First-principles data

We ran r2SCANh on Mg4ZnO5 (I4/mmm) and found that its theoretical direct gap E<sub>g</sub>,dir is 5.391 eV.
We ran HSE on B<sub>3</sub>CsS<sub>5</sub> (P1) and found that its theoretical direct gap E<sub>g</sub>,dir is 3.522 eV.
When zincblende magnesium selenide (+0.75% equibiaxial strain in (111)) is calculated with WC, the theoretical direct gap E<sub>g</sub>,dir is 2.404 eV. When unstrained MgSe (zinc blende, F-43m) is measured, the band gap is 4.05 eV (300 K).
We ran DD-PBE0 on Na<sub>2</sub>Pb<sub>2</sub>Se<sub>3</sub> (C2/m) and found that its theoretical direct gap E<sub>g</sub>,dir is 2.186 eV.
We ran GW (G0W0 from HSE06) on B<sub>3</sub>NP<sub>2</sub> (P3m1) and found that its theoretical direct gap E<sub>g</sub>,dir is 2.454 eV.
We ran r²SCAN on SrB2HfO6 (R-3c) (on the lattice of BaB2HfO6) and found that its theoretical direct gap E<sub>g</sub>,dir is 5.604 eV.
When Ba2HfPdO6 (Fm-3m) is calculated with r²SCAN, the theoretical direct gap E<sub>g</sub>,dir is 1.526 eV.
When ClSbSe (C2/m) is calculated with LDA, the theoretical direct gap E<sub>g</sub>,dir is 1.287 eV.
We ran r²SCAN on Ag<sub>2</sub>K<sub>2</sub>S<sub>4</sub>Th (C2/m) (-1.6% strain applied along the [100] axis) and found that its theoretical direct gap E<sub>g</sub>,dir is 1.923 eV.
When ZnCdSn2P3Sb (P1) (on the lattice of MgZnSn2P3Sb) is calculated with HSE, the theoretical direct gap E<sub>g</sub>,dir is 0.948 eV.
We ran AK13 on Ga<sub>6</sub>InP<sub>7</sub> (R3m) (+1% equibiaxial strain in (0001)) and found that its theoretical direct gap E<sub>g</sub>,dir is 1.949 eV.
We ran HSE06+D3 on γ-gallium monoselenide (shear strain of +4.5% between the [11-20] and [1-100] directions) and found that its theoretical direct gap E<sub>g</sub>,dir is 1.879 eV, its total energy per atom referenced to zero strain is 5.620 meV/atom and its σ<sub>shear</sub> is 1.719 GPa. In the lab, unstrained GaSe (R3m) shows a band gap of 2.0 eV.
We ran HSE06+D3 on AlPS<sub>4</sub> (aluminium thiophosphate) (I222) and found that its theoretical direct gap E<sub>g</sub>,dir is 4.139 eV.
We ran HSE06+D3(BJ) on HfSSe<sub>7</sub>Sn<sub>3</sub> (P3m1) ((0001) plane strained biaxially by +2.4%, remaining dimensions unchanged) and found that its theoretical direct gap E<sub>g</sub>,dir is 1.605 eV, its total energy per atom referenced to zero strain is 12.99 meV/atom and its mean in-plane stress (negative in compression) is 3.418 GPa.
When NaSe (disodium diselenide) (P-1) is calculated with r2SCAN0, the theoretical direct gap E<sub>g</sub>,dir is 2.976 eV.
When ordered MgSe<sub>0.25</sub>Te<sub>0.75</sub> (P-4m2) is calculated with HISS, the theoretical direct gap E<sub>g</sub>,dir is 3.386 eV.
When MgS<sub>2</sub>Se<sub>4</sub>Zn<sub>5</sub> (Cm) (-1.5% uniaxial deformation along [001], cell otherwise fixed) is calculated with GGA-PBEsol, the theoretical direct gap E<sub>g</sub>,dir is 1.613 eV.
When Ca<sub>2</sub>F<sub>2</sub>S (P-3m1) (shear strain of +1.5% between the [0001] and [1-100] directions) is calculated with r2SCAN+D4, the theoretical direct gap E<sub>g</sub>,dir is 4.050 eV.
When Bi<sub>2</sub>F<sub>8</sub>Zn (C2/m) is calculated with MGGAC, the theoretical direct gap E<sub>g</sub>,dir is 5.330 eV.
We ran LDA on SeO<sub>2</sub> (selenious anhydride) (Ima2) and found that its theoretical direct gap E<sub>g</sub>,dir is 3.077 eV.
We ran HSE on ordered Zn<sub>0.25</sub>Hg<sub>0.75</sub>Te (Amm2) and found that its theoretical direct gap E<sub>g</sub>,dir is 0.455 eV.
We ran GW (G0W0 from PBEsol) on Ba<sub>2</sub>HfO<sub>6</sub>Zr (P4/mmm) and found that its theoretical direct gap E<sub>g</sub>,dir is 5.118 eV.
When Cs2CuAuCl6 (I4/mmm) is calculated with PBE0, the theoretical direct gap E<sub>g</sub>,dir is 2.045 eV.
When AgGaO<sub>8</sub>Se<sub>2</sub> (C2/m) ((001) plane strained biaxially by -3%, remaining dimensions unchanged) is calculated with HSE, the theoretical direct gap E<sub>g</sub>,dir is 3.441 eV.